- TiS2I2, sheet: HISS electron affinity χ 4.58 eV
- intermetallic Nb4Ru (R-3m): r2SCAN meta-GGA DOS within ~0.4 eV of EF 0.650 states/eV per atom
- MgNiO3 (magnesium nickel oxide) (Pnma), (100) facet, 7.7 Å thick: HSE06 hybrid DFT calculated bandgap energy 1.11 eV
- Mg4La2PdPt (Amm2): r2SCAN meta-GGA ΔEf -0.65 eV per atom
- CaNbO3 (calcium niobium oxide) (Pnma), (001) facet, 8.2 Å thick: r2SCAN+D3(BJ) WF 2.68 eV
- SrTeF6 (C2/m), (100) facet, 8.9 Å thick: DFT (PBEsol) surface energy per unit area 0.16 J m⁻²
- ScPS4 (P-1): rev-vdW-DF2 calculated bandgap energy 1.58 eV
- Cd2Si2P3As (C2): r2SCAN meta-GGA ΔEf -0.27 eV per atom
- TiRu4Ge3 (titanium ruthenium germanide) (I4/mmm), (100) facet, 6.4 Å thick: HSE06 hybrid DFT calculated bandgap energy 0.00 eV
- In5Ga3As3Sb5 (Cm): HSE06 hybrid DFT calculated HOMO-LUMO gap 0.018 eV
- La3YIn4 (P4/mmm): DFT (PBEsol) DOS within ~0.4 eV of EF 0.716 states/eV per atom
- Ca2BiAsO6 (Cmc2_1): OFR2 volume per atom 14.5 A^3/atom [experiment: volume 14.75 Å³/atom (diffraction)]
- Na3BrI2 (Immm): HSE06 hybrid DFT volume per atom 31.8 A^3/atom
- UCu2As2 (P-3m1), P substituting for As, 1 in 18: DFT (PBEsol) DOS within ~0.4 eV of EF 1.013 states/eV per atom, degree of spin polarisation around EF 90.79 %, net spin magnetization integrated over the cell 18 μ_B, largest local spin magnetic moment μ_spin 1.835 μ_B
- Pb6SSe3Te2 (Pmm2), Sn substituting for Pb (site 2 of 6), 1 in 12: DSH calculated widest band gap in the vicinity of the Fermi level 0.543 eV, calculated HOMO-LUMO gap 0.543 eV
- RbZnInAs2 (C2/m), Cd substituting for Zn, 1 in 6: HSE06 hybrid DFT calculated widest band gap in the vicinity of the Fermi level 0.963 eV, calculated HOMO-LUMO gap 0.963 eV